Simulation summary

Q: What does HSE give for Ni2In-type SrF2 (P6_3/mmc, no. 194)?
A: The E_f is -3.91 eV atom⁻¹.
When SrF2 (Fm-3m) is measured, the formation enthalpy is -289 kcal/mol (298 K).

Q: What does r2SCAN+rVV10 give for Pb2CdCl6 (Pmc21)?
A: The net magnetic moment μ is 0.00 μ_B/atom.

Task: estimate the r²SCAN result for intermetallic LuZrPt2Pb (P4_2/mnm, no. 136).
Answer: net magnetic moment μ 0.00 μ_B/atom

Q: What does PET-OMat, harmonic, on a structure that the potential relaxed and DFT didn't give for scheelite-type SrMoO4 (I41/a) (element: Mo)?
A: The rms displacement of Mo along one axis at 298 K from a machine-learned potential is 0.087 Å.

Task: estimate the r2SCAN+U result for GeSiO4 (Pc, no. 7).
Answer: cell volume per atom 14.8 Å3/atom

Q: What does r2SCAN+rVV10 give for SnReCl8 (tin rhenium chloride) (Immm, no. 71)?
A: The volumetric mass density is 3.90 g/cm3 and the cohesive energy is 3.18 eV atom⁻¹.

Q: What does r2SCAN+D4 give for As2S3IBr2 (P1, no. 1)?
A: The net magnetic moment μ is 0.00 μ_B/atom.

Q: What does HSE give for Ac2PtO2 (actinium platinum oxide) (P-3m1, no. 164)?
A: The cell volume per atom is 22.2 Å3/atom.

Task: estimate the r2SCAN+U result for CdZn2V6O12 (cadmium zinc vanadium oxide) (I-4, no. 82).
Answer: cell volume per atom 11.0 Å3/atom

Q: What does HSE give for SrGaPbH (P3m1)?
A: The volumetric mass density is 6.62 g/cm3 and the E_compound − E_competing phases is 42 meV/atom.

Q: What does r2SCAN+rVV10 give for KPdPS4 (P42/mnm)?
A: The cell volume per atom is 27.3 Å3/atom.

Q: What does r²SCAN give for RbMoO(PO4)Cl (P4/nmm, no. 129)?
A: The volumetric mass density is 3.44 g/cm3, the E_compound − E_competing phases is -15 meV/atom and the cohesive energy is 5.05 eV atom⁻¹.

Task: estimate the r2SCAN+U result for LuCoI4F (P-42c, no. 112) (remark: the magnetic order is undecided).
Answer: net magnetic moment μ 0.00 μ_B/atom

Q: What does r2SCAN+rVV10 give for TlSe-type TlInS2 (I4/mcm, no. 140)?
A: The cell volume per atom is 25.3 Å3/atom.
In experiments on TlInS2 (P63/mmc), the volume is 23.63 Å³/atom (diffraction).

Q: What does r2SCAN+rVV10 give for CaTiGe3O9 (P-6c2, no. 188)?
A: The cell volume per atom is 13.5 Å3/atom.

Q: What does r2SCAN+rVV10 give for AgPbI3 (silver lead iodide) (P-31m, no. 162)?
A: The net magnetic moment μ is 0.00 μ_B/atom.